Computed values

r²SCAN run on ZrAg5Sn2 (Pmm2), Cd substituting for Sn (site 1 of 2), 1 in 8 finished: density of states N(E) averaged over approximately E_F ± 0.4 eV = 0.403 states/eV per atom
PET-OMat-S (machine-learned potential) run on Al7Ni (No. 187) finished: formation energy = -0.1 eV/atom
LDA run on Ti2ZrSr3O9 (No. 164), neutral Zr-on-Ti antisite defect (Zr_Ti), 30-atom supercell finished: average nearest-neighbor outward relaxation at the defect site = 0.087 angstrom, maximum change in position of a host atom = 0.112 angstrom
AM05 run on spinel In2MgO4 finished: orientationally averaged effective hole mass (harmonic average) = 1.476 m₀, G_H = 56.48 GPa, VRH Young's modulus = 148.1 GPa, C11 = 185.8 GPa, C12 = 102.7 GPa, C44 = 69.39 GPa
PBEsol run on Sr2PbO4-type SnCd2O4 finished: average volume per atom = 13 Å³/atom [measured: volume 12.51 Å³/atom (diffraction)]
PBE run on TiZrO4(001) surface (No. 13), 10.3 Å thick layer finished: surface energy = 0.9 J m⁻²
SCAN run on RhCo2 (P-6m2), Au substituting for Co (site 3 of 5), 4.17% Au finished: density of states N(E) averaged over approximately E_F ± 0.4 eV = 0.864 states/eV per atom, degree of spin polarisation around E_F = -53.75 %, net spin magnetisation per cell = 51.17 Bohr magnetons, max. atomic spin moment m_s = 2.128 Bohr magnetons
PBE+D3(BJ) run on Zn4Cd3MgO8 (No. 156), neutral Zn interstitial (Zn_i), relative to the pure elements, supercell of 32 atoms (remark: doubtful: it includes the strain energy of another functional's geometry) finished: formation energy E_f = 2.3 eV
PBE run on GaInCu2O4 (No. 164), Hg dopant on an In site (Hg_In), sublattice concentration 1/4 finished: net spin magnetisation per cell = 1 Bohr magnetons, max. atomic spin moment m_s = 0.088 Bohr magnetons
PET-OMAD-S (machine-learned potential) run on MoWSi2 (No. 164) finished: average volume per atom = 15 Å³/atom
r²SCAN+D4 run on InGa5N6 (P3m1), Si substituting for Ga (site 1 of 5), 20% Si finished: theoretical highest occupied to lowest unoccupied eigenvalue gap = 0.000 eV
PBEsol run on ZrCoNiSi2 (I-4m2), Ta substituting for Zr, 1 in 5 finished: unit-cell parameter a = 3.673 angstrom, c = 9.726 angstrom, avg. dopant–NN distance (16 neighbors) = 2.936 angstrom, relative variation of the volume per atom = -1.373 %
LDA run on Al5Zn3 (No. 10), Ga dopant on a Zn site (Ga_Zn) (next to 8 Al and 4 Zn), sublattice concentration 1/12 (remark: doubtful: the k-mesh, or the interpolation on it, may be too coarse) finished: density of states N(E) averaged over approximately E_F ± 0.4 eV = 0.331 states/eV per atom
r²SCAN run on NiB (No. 63), Cu dopant on a Ni site (Cu_Ni), sublattice concentration 1/12 finished: density of states N(E) averaged over approximately E_F ± 0.4 eV = 0.304 states/eV per atom
PBE run on MnP-type ZrTe finished: unit-cell parameter a = 7.423 angstrom, lattice parameter b = 3.802 angstrom, c = 7.030 angstrom, ρ_calc = 7.325 g/cc, mean distance to the closest neighbouring atom = 2.892 angstrom, minimum atomic pair distance r_min = 2.892 angstrom [measured: a = 7.391, b = 3.772, c = 6.943 Å (293 K, diffraction, on the paper's own axes)]
r²SCAN run on Ga5InP6(010) surface (No. 8), 5.8 Å thick layer finished: theoretical band-gap energy = 0.6 eV
MACE-MPA-0 (machine-learned potential) run on GaCuO2(100) surface (No. 33), 10.7 Å thick layer finished: surface energy = 0.7 J m⁻²
PBEsol run on Pt2Mo-type Ni2V(010) surface, 5.3 Å thick layer finished: surface energy = 3.3 J m⁻²
PET-MAD-S 1.6 (machine-learned potential) run on BiCuSCl2 (No. 63) finished: average volume per atom = 22 Å³/atom [measured: volume 21.81 Å³/atom (diffraction)]
PBE run on GeSi5N8 (Pm), neutral Si vacancy (site 3 of 5), 28-atom cell finished: average nearest-neighbor outward relaxation at the defect site = 0.137 angstrom, maximum change in position of a host atom = 0.182 angstrom
PBE run on FeNi(010) surface (No. 65), 21.5 Å thick layer finished: magnetic moment per atom = 1.7 μ_B/atom
HSE06@PBE run on PbMgO2 (No. 99), 2D form, N = 2 layers (remark: doubtful) finished: E_vac − E_VBM = 5.4 eV
r²SCAN+D3(BJ) run on Sn3ZrSe8 (No. 164), 2D form, N = 2 layers finished: cleaving energy = 0.3 J m⁻²
PBEsol run on anti-CdCl2-type Cs2O(11-20) surface, 6.2 Å thick layer finished: theoretical minimum direct energy gap = 0.881 eV [measured: bulk Cs2O (R-3m): smallest direct gap 2.2 eV (powder, 4.2 K, optical absorption)]
rVV10 run on PtMo3Se8 (Pmm2), neutral Se vacancy (site 1 of 4), 24-atom cell finished: average nearest-neighbor outward relaxation at the defect site = 0.012 angstrom, maximum change in position of a host atom = 0.175 angstrom
PBEsol run on RbFe2As2 (I4/mmm), (101) surface, 3.6 Å film finished: surface energy = 1.0 J m⁻²
rev-vdW-DF2 run on β-GaSe, 2D form, N = 4 layers finished: EA = 4.4 eV [measured: GaSe (phase not stated): electron affinity 3.35 eV]
CHGNet 0.3.0 (machine-learned potential) run on α-TeO2(001) surface, 7.4 Å thick layer finished: surface energy = 0.0 J m⁻²
vdW-DF-cx run on Mn2P2As3Br2Cl (Cm) (remark: doubtful: it includes the strain energy of another functional's geometry) finished: formation energy = -0.3 eV/atom
PBEsol run on Rb4SrMgZn2F12 (I4/mmm) finished: m_e* = 0.54 m₀
HSE06@PBE run on SrS, slab model of the (110) surface, thickness ~8 Å, Sn replacing the outermost Sr atoms finished: E_vac − E_VBM = 5.7 eV
PBE run on AuMg3(0001) surface (No. 165), 8.6 Å thick layer finished: density of states N(E) averaged over approximately E_F ± 0.2 eV = 0.287 states/eV per atom